Within GGA-PBE, ordered Cd0.625Mg0.375S0.875Se0.125 in #160 is found to have a hole effective mass mh* harmonically averaged over directions of 0.496 m₀.

Within GGA-PBE, IrNi3Si2 in #164 is found to have a calculated band gap Eg of 0.00 eV.

Within SCAN, ordered W0.5Mo0.5N in #156 is found to have a density of states N(E) averaged over approximately EF ± 0.2 eV of 0.610 states/eV per atom.

Cd2MnZnTe4 in #8 was studied in GGA-PBEsol, where its magnetization M equals 0.62 μB/atom.

Within r²SCAN+rVV10, GeSi9 in R3m is found to have a calculated band gap Eg of 0.71 eV.

Within r²SCAN, VWGe2Si2 in #123 (biaxially strained by -1% in the (001) plane) is found to have an a-axis lattice constant of 3.200 Å, a c lattice constant of 7.994 Å, a mass density of 8.847 g/cm3, a mean nearest-neighbour distance of 2.558 Å, a shortest Ge nearest-neighbour distance of 2.606 Å and a maximum distance from Ge to its first-shell neighbors of 2.783 Å.

Within LAK, ordered Mg0.5Zn0.5Cl2 in #115 (+2% axial strain along [110] at fixed cross-section) (remark: doubtful) is found to have a hole effective mass mh* harmonically averaged over directions of 1.940 m₀.

Within DFT-LDA, GaGe2InTe5 in #156 (cell parameters taken from ScGe2InTe5) is found to have a density of states N(E) averaged over approximately EF ± 0.2 eV of 0.332 states/eV per atom.

H4CoO2Cl2 in #71 was studied in AM05, where its largest local spin magnetic moment μ_spin equals 2.521 Bohr magnetons. In experiments on H4CoO2Cl2 (C2/m), the ordered moment is 3.3 μB (single crystal, for Co, neutron diffraction).

KScHf2O6 in #121 was studied in r²SCAN, where its hole effective mass mh* harmonically averaged over directions equals 1.237 m₀.

Mg6VO8 in I4/mmm was studied in PBE+U, where its magnetization M equals 0.07 μB/atom.

MgMnTe2 in #115 (uniaxially strained by +2.4% along [001]) was studied in GGA-PBE, where its magnetization M equals 0.00 μB/atom.

Within PBE+D3, B6N5P in #8 is found to have a density of states N(E) averaged over approximately EF ± 0.4 eV of 0.102 states/eV per atom.

Within GGA-PBE, Ca2TiSnO6 in #38 is found to have a hole effective mass mh* harmonically averaged over directions of 1.528 m₀.

Within optB88-vdW, Ta3SbO10 in #25 (uniaxially strained by -1.2% along [001]) is found to have a calculated minimum direct band gap of 1.693 eV.

Within SevenNet-0 (machine-learned potential), ordered Mg3P0.5As1.5 in #166 is found to have a bulk elastic modulus of 56 GPa.